At the PBEsol level, cubic TaCo4Au [F-43m] (treated as non-magnetic) shows a mean density of states in a window of roughly ±0.2 eV centred on EF of 1.861 states/eV per atom and an energy relative to the ferromagnetically initialized state of 28.81 meV per Co atom.

According to SOGGA11, CO2 [Cmce] (at 1 GPa) has a conduction-band effective mass of 1.77 m_0.

According to PET-MAD-S 1.6 (machine-learned potential), hexagonal ZnTe [P63mc] has a volume per atom of 28.5 Å^3/atom. Experimentally, it has a volume of 27.59 Å³/atom (diffraction).

According to PET-MAD-S 1.6 (machine-learned potential), cubic SrMoS3 [Pm-3m] has a lowest zone-centre optic mode frequency (negative when imaginary) of -27.95 cm⁻¹.

According to PBEsol, rhombohedral TaNbCo3Cu [R3m] has a formation enthalpy of -0.12 eV per atom.

According to PET-OMAD-S (machine-learned potential), CsKMgPb [P21/m] (remark: without LO-TO splitting) has a highest Γ-point phonon frequency of 281 cm⁻¹.

According to PET-OMat-S (machine-learned potential), rhombohedral NiAg2Mn2O6 [R-3] (remark: not the ground state) has an elastic stiffness c11 of 217.8 GPa, an elastic stiffness c12 of 79.23 GPa, an elastic stiffness c13 of 58.04 GPa, an elastic stiffness c33 of 157.2 GPa and an elastic stiffness c44 of -12.72 GPa.

According to SevenNet-l3i5 (machine-learned potential), trigonal BaMoWO6 [P-31c] has a highest zone-center phonon frequency of the computed cell of 786.3 cm⁻¹ and an energy relative to the ordered P312 structure of -1.075 meV atom⁻¹.

According to vdW-DF-C09, CuGeS3 [P21/m] has a mean density of states in a window of roughly ±0.2 eV centred on EF of 0.276 states/eV per atom.

According to optPBE-vdW, hexagonal MgZrPd2 [P63/mmc] has a calculated band-gap energy of 0.00 eV.

At the r2SCAN level, orthorhombic Ga4SnSb2Te [Fmm2] (+1.6% equibiaxial strain in (001)) shows a volume per atom of 29.9 Å^3/atom.

According to LDA, SbOBr [P4/nmm] has a median optical excitation energy of 4.864 eV.

At the SCC-DFTB+LJ (tight binding) level, triclinic C18H14O2S2 [P-1] (at a pressure of 1 GPa) (remark: doubtful) shows a mh* (harmonic average over directions) of 4.172 m_0.

According to PBEsol+DMFT, Ti2GaN MAX phase has a calculated band-gap energy of 0.00 eV.

According to PBEsol, cubic KSbF6 [Fm-3m] has a cell length a of 9.049 angstrom, a density ρ of 2.464 g cm⁻³, a mean NN distance of 1.995 angstrom, a shortest F nearest-neighbour distance of 1.906 angstrom and a longest F–X distance (X = first-shell neighbor) of 1.906 angstrom. Experimentally, KSbF6 (cubic, Ia-3) has a density of 3.457 g/cm³.

At the PBEsol level, orthorhombic PbMgSn2S4 [Cmmm] shows a K0 of 64 GPa.

According to PBEsol, tetragonal CrCo4Ga3 [P4/mmm] (at a pressure of 12 GPa) has a net spin moment of 0.42 μB per atom. Measurements on CoCr0.25Ga0.75 (alloy) at ambient pressure find a saturation moment per atom of 0.35 μB (0 K, quenched, bulk magnetic measurements).

According to MACE-MPA-0 (machine-learned potential), monoclinic Sr2GeS4 [P21/m] has a volume per atom of 26.1 Å^3/atom.

According to HSE06, trigonal MgCu5S5Se [P3m1] (-0.75% equibiaxial strain in (0001)) has a calculated band-gap energy of 0.00 eV.

At the vdW-DF2 level, hexagonal Nb2AuC [P63/mmc] (+2% equibiaxial strain in (11-20)) shows a mean density of states in a window of roughly ±0.2 eV centred on EF of 0.564 states/eV per atom.

At the MACE-MPA-0 (machine-learned potential) level, orthorhombic Ba2Lu2O5 [Ima2] shows a volume per atom of 18.1 Å^3/atom.

According to PBEsol, trigonal Co3Ag4Cu5 [P3m1] has a mean density of states in a window of roughly ±0.4 eV centred on EF of 0.593 states/eV per atom, a degree of spin polarisation around EF of -47.08 % and a maximum local spin moment of 1.739 μB.

According to SevenNet-0 (machine-learned potential), HfTi2Zn2Al2 [Cm] (Cm order with 70% unlike pairs) has a formation enthalpy of -0.34 eV per atom.

According to MEAM (force field), monoclinic MnFe2Ni8 [C2/m] (uniaxial [100] strain of +1.2%) has a volume per atom of 11.3 Å^3/atom.

At the r2SCAN+D3(BJ) level, CClN [I4mm] (at 4 GPa) (remark: without LO-TO splitting) shows a highest Γ-point phonon frequency of 2265 cm⁻¹. In experiments on CClN (Pmmn) at ambient pressure, the highest zone-centre phonon is 2210 cm⁻¹ (polycrystal, 78 K, Raman).

At the M11 level, β-BBO (BaB2O4) (+2% axial strain along [0001] at fixed cross-section) shows a calculated band-gap energy of 11.58 eV. In the lab, unstrained BaB2O4 (β, R3c) shows a band gap of 6.24 eV (single crystal, 298 K, indirect, optical absorption edge).

At the GW (G₀W₀@r2SCAN) level, tetragonal Ga5AsSb4 [I-4] shows a calculated minimum vertical band gap of 0.970 eV. In experiments on GaAs0.2Sb0.8 (alloy, F-43m), the band gap is 0.68 eV (polycrystal, 300 K, optical).

According to PET-OMat-S (machine-learned potential), trigonal RbCrTe2O8 [P-3] has a GH of 14.14 GPa, a VRH-averaged elastic modulus E of 33.91 GPa, an elastic stiffness c11 of 51.71 GPa, an elastic stiffness c12 of 9.32 GPa, an elastic stiffness c13 of 11.66 GPa and an elastic stiffness c33 of 18.62 GPa.

According to MACE-MPA-0 (machine-learned potential), monoclinic Ca3MgTe4O16 [C2] has a GH of 44.23 GPa, a VRH-averaged elastic modulus E of 115.8 GPa, a Poisson's ratio (Hill) of 0.309, a speed of sound (longitudinal, polycrystalline) of 5.772 km s⁻¹, a polycrystalline shear wave velocity of 3.034 km s⁻¹ and a Debye temperature from elastic constants of 428.3 K.

According to PBEsol0, trigonal MgCdHg2S4 [P3m1] (lattice parameters set to MgCdHg2Se4 values) has a calculated band-gap energy of 1.39 eV.

According to LDA, tetragonal Hf2RuPdAs2 [I-42d] has a calculated band-gap energy of 0.18 eV.

According to PET-OMAD-S+D3(BJ) (machine-learned potential), tetragonal LiCd2InSe4 [I-42m] has a volume per atom of 25.9 Å^3/atom.